- zinc-blende CSn (space group F-43m): vdW-DF-C09 cell volume per atom 16.5 Å3/atom
- CoRh (space group R-3m): MACE-MPA-0 (machine-learned potential) cell volume per atom 13.0 Å3/atom
- WMoGeSi3 (space group Cm), +1.5% uniaxial strain along [100]: PBEsol cell volume per atom 13.9 Å3/atom
- As2Ga2InP (space group P3m1): PBEsol cell volume per atom 23.6 Å3/atom
- ordered In0.25Ga0.75As (space group Cm): MACE-MPA-0 (machine-learned potential) cell volume per atom 25.3 Å3/atom
- AlO6ScY2 (space group P-6m2): MACE-MPA-0 (machine-learned potential) cell volume per atom 13.0 Å3/atom
- CuFInN (space group P3m1): BLYP cell volume per atom 16.7 Å3/atom
- CoNiAl (space group I4mm): PBE cell volume per atom 11.6 Å3/atom
- PbReS2Se2 (space group P3m1), at 6 GPa: rev-vdW-DF2 cell volume per atom 19.9 Å3/atom
- ordered In0.5Al1.5O3 (space group R-3): LDA cell volume per atom 9.9 Å3/atom
- Co4FeO8Sb (space group C2/m): PBE+U cell volume per atom 11.5 Å3/atom
- cubic perovskite LaO3Sc: PW91 cell volume per atom 13.4 Å3/atom; vs measured: LaO3Sc (Pnma): volume 13.31 Å³/atom (diffraction)